{"formula": "Cs3NiO2(O2)2", "sg": "P-1", "xc": "r²SCAN+U", "remark": "the magnetic order is undecided", "maximum local moment m_max [μB]": 0.78, "energy change from FM to the most stable non-FM ordering [meV per magnetic atom]": -3}
{"formula": "AgCrSe₂", "sg": "#160", "xc": "r²SCAN+rVV10", "maximum local moment m_max [μB]": 2.91, "net magnetization [T]": 0.00, "energy change from FM to the most stable non-FM ordering [meV per magnetic atom]": -2, "experimental value": "ordered moment = 2.7 μB (for Cr, neutron diffraction), saturation moment per atom = 0.7 μB (hexagonal delafossite-type, polar R3m, single crystal, in a saturating field, pulsed-field magnetization)"}
{"formula": "LiCo₂O₄", "sg": "#10", "xc": "r²SCAN+U", "maximum local moment m_max [μB]": 1.02, "net magnetization [T]": 0.00, "energy change from FM to the most stable non-FM ordering [meV per magnetic atom]": -19}
{"formula": "AgCaCrF₆", "sg": "#163", "xc": "r²SCAN+U", "remark": "the magnetic order is undecided", "maximum local moment m_max [μB]": 2.42, "net magnetization [T]": 0.28, "energy change from FM to the most stable non-FM ordering [meV per magnetic atom]": 0.0}